Within PBE0, NaICl2 (space group C2/c) (+2% biaxial strain in the (001) plane) is found to have a theoretical lowest direct band-gap energy E_dir of 3.447 eV, a strain-induced change in total energy of 0.849 meV per atom and an average in-plane normal stress (+ tensile, − compressive) of 0.198 GPa.

Within HISS, Pb2Zn3STe4 (space group R3m) is found to have a conduction-band effective mass of 0.68 m_e.

Li2SiSe3 (space group Imm2) (on the lattice of Li2GeSe3) was studied in SevenNet-0 (machine-learned potential), where its frequency of the lowest Γ-point optical mode (negative values denote imaginary frequencies) equals 58.09 1/cm.

Within r²SCAN, SrCaAl2Si2O8F2 (space group C2) is found to have a max. Γ phonon freq. (computed cell) of 961.1 1/cm and a CaAlSiO4F–SrAlSiO4F mixing energy (C2/c endmembers as reference) of 1.089 meV per atom.

NaIF6 (space group R-3) was studied in r²SCAN, where its hole effective mass (harmonic mean over directions) equals 2.823 m_e.

Ba2InO3Br (space group P4/nmm) was studied in GGA-PBEsol, where its frequency of the lowest Γ-point optical mode (negative values denote imaginary frequencies) equals 37.39 1/cm, its direction-averaged optical dielectric constant equals 4.450 and its n_∞ (orientational average) equals 2.110.

Ag2HgSe4 (space group I41/a) was studied in optB88-vdW (remark: without LO-TO splitting), where its maximum zone-center phonon frequency (no LO-TO splitting) equals 197 1/cm.

Sr3N2 (space group R-3c) was studied in r²SCAN, where its V/N equals 22.5 A^3/atom.

Within r²SCAN, Ge4SSe2Te (space group C2/m) (remark: doubtful: the gap is so narrow that the bands may be inverted) is found to have a hole effective mass (harmonic mean over directions) of 0.032 m_e.

Within HLE16, BaGaTaO5 (space group C2/c) is found to have a conduction-band effective mass of 1.03 m_e.

Hf3CO2 (space group Immm) (+2% biaxial strain in the (001) plane) was studied in HSE, where its V/N equals 12.2 A^3/atom.

zinc-blende InP (space group F-43m) was studied in r²SCAN, where its lattice constant a equals 5.907 Å, its mass density equals 4.699 g/cc, its mean nearest-neighbor separation equals 2.558 Å, its shortest In nearest-neighbour distance equals 2.558 Å and its longest In–X distance (X = first-shell neighbor) equals 2.558 Å. In the lab, it shows a = 5.87 Å (cubic, single crystal) and a density of 4.78 g/cm³ (zincblende).

Within HSE, CaCdMgSi2 (space group I-4m2) is found to have a theoretical electronic band gap of 0.00 eV.

AlB3NAs3 (space group Pm) was studied in HSE, where its density of states within about 0.2 eV of the Fermi energy equals 0.179 states/eV per atom.

BaPdCuGa (space group R3m) (+3% biaxial strain in the (0001) plane, other dimensions held) was studied in PET-OMAD-S (machine-learned potential), where its strain-induced change in total energy equals 18.40 meV per atom and its average in-plane normal stress (+ tensile, − compressive) equals 4.171 GPa.

RbLaIn2Cl6 (space group R3) (-0.8% biaxial strain in the (10-10) plane) was studied in GGA-PBEsol, where its strain-induced change in total energy equals 0.109 meV per atom and its average in-plane normal stress (+ tensile, − compressive) equals -0.064 GPa.

Within GGA-PBEsol, HgTl2PbBr4 (space group C2/m) (-1.5% biaxial strain in the (010) plane) is found to have a V/N of 32.0 A^3/atom.

Ga5AlN6 (space group Cmmm) was studied in HSE, where its conduction-band effective mass equals 0.25 m_e.

TaNbMo8 (space group Cmmm) (+2% biaxial strain in the (001) plane, other dimensions held) was studied in GGA-PBEsol, where its strain-induced change in total energy equals 21.40 meV per atom and its average in-plane normal stress (+ tensile, − compressive) equals 10.50 GPa.

Within HSE, Ga2TeS (space group R3m) is found to have a V/N of 22.1 A^3/atom.

SrPd2SnP (space group I4mm) was studied in HSE, where its frequency of the lowest Γ-point optical mode (negative values denote imaginary frequencies) equals 14.34 1/cm.

Within HSE, Na2TlPBr6 (space group R-3) is found to have a theoretical electronic band gap of 2.62 eV.

Within r²SCAN, Fr2Ag3I2Br3 (space group C2/m) is found to have a ΔH_f of -1.10 eV per atom.

Ti2Ru3Al (space group P4/mmm) (+1.2% biaxial strain in the (001) plane) was studied in MS-B86bl (remark: doubtful), where its density of states within about 0.2 eV of the Fermi energy equals 0.449 states/eV per atom.

Within mBJ, ZnCrF6 (space group R-3) is found to have a net magnetic moment μ of 0.25 μ_B/atom.

Within GGA-PBEsol, Ba3La4S9 (space group R3) is found to have a second-order elastic constant C33 of 87.39 GPa, a second-order elastic constant C44 of 18.76 GPa, a VRH Poisson's ratio of 0.344, a polycrystalline longitudinal sound velocity of 4.216 km s⁻¹, a shear sound speed (polycrystalline) of 2.056 km s⁻¹ and a Debye temperature from elastic constants of 218.8 K.

Within r²SCAN, K2PdF3Cl (space group Amm2) is found to have a static k value of 5.1.

CsMgH2F (space group P4/mmm) was studied in r2SCAN+D3(BJ)-ATM, where its static k value equals 10.9.

Ta5Bi (space group Cmmm) was studied in WC, where its density of states within about 0.4 eV of the Fermi energy equals 0.745 states/eV per atom.

Within SevenNet-0 (machine-learned potential), WRu2Pd (space group P4/mmm) (remark: without LO-TO splitting) is found to have a maximum zone-center phonon frequency (no LO-TO splitting) of 169 1/cm.

theta-Al2O3 (at 3 GPa) was studied in GGA-PBEsol, where its V/N equals 9.3 A^3/atom. As measured, Al2O3 (C2/m) at ambient pressure has a volume of 9.37 Å³/atom (diffraction).

K2InI5 (space group C2) was studied in r²SCAN, where its hole effective mass (harmonic mean over directions) equals 1.954 m_e.